Calculated properties

We ran r²SCAN on spinel trinickel tetrasulfide and found that its bulk modulus is 101 GPa.
We ran r²SCAN on Ti6CrIr5 in Cmmm and found that its bulk modulus is 235 GPa.
When CoIr3 in P4/mmm is calculated with r²SCAN, the bulk modulus is 320 GPa.
We ran r2SCAN+U on Mg14FeAlO16 in Pmmm and found that its bulk modulus is 167 GPa.
We ran r²SCAN on Cr3Si-type trimolybdenum silicide and found that its bulk modulus is 265 GPa.
When CaTi2O5 in Pmmn is calculated with r²SCAN, the bulk modulus is 72 GPa.
We ran r²SCAN on SrCaAg2 in Amm2 and found that its bulk modulus is 34 GPa.
When AgPdCrO4 in Imma is calculated with r2SCAN+U, the bulk modulus is 164 GPa.
We ran r2SCAN+U on SrNiCr2O8 in R-3 and found that its bulk modulus is 62 GPa.
We ran r²SCAN on TiNiRhCu in Pmmm and found that its bulk modulus is 208 GPa.
When Sc2MnAuC in P4/mmm is calculated with r²SCAN, the bulk modulus is 122 GPa.
We ran r²SCAN on Fe2PtO in C2 and found that its bulk modulus is 143 GPa.
We ran r2SCAN+rVV10 on MoTeS in R3m and found that its bulk modulus is 51 GPa.
When MnN (manganese mononitride) in F-43m is calculated with r²SCAN, the bulk modulus is 157 GPa. In the lab, MnN (I4/mmm) shows a bulk modulus of 173 GPa (powder, X-ray diffraction in a diamond anvil cell).
When green phase BaTm2CuO5 is calculated with r²SCAN, the bulk modulus is 142 GPa.
When Sc6Pd5Ag in Immm is calculated with r²SCAN, the bulk modulus is 116 GPa.
We ran r²SCAN on CeY3S6 in P21/m and found that its bulk modulus is 74 GPa.
When YSc2Pd3 in P4/mmm is calculated with r²SCAN, the bulk modulus is 112 GPa.
We ran r²SCAN on Hg2CdO2(SeO4) in P-1 and found that its bulk modulus is 63 GPa.
We ran r²SCAN on Ta4NiP in I422 and found that its bulk modulus is 242 GPa.
When B1 indium(III) nitride is calculated with r²SCAN, the bulk modulus is 186 GPa. Experimentally, InN (Fm-3m) has a bulk modulus of 170 GPa (rocksalt).
When AgPtF6 in C2/c is calculated with r²SCAN, the bulk modulus is 41 GPa.
We ran r2SCAN+U on Ca2MoF8 in C2/m and found that its bulk modulus is 38 GPa.
We ran r²SCAN on Sc2Pd2Al3 in C2/m and found that its bulk modulus is 114 GPa.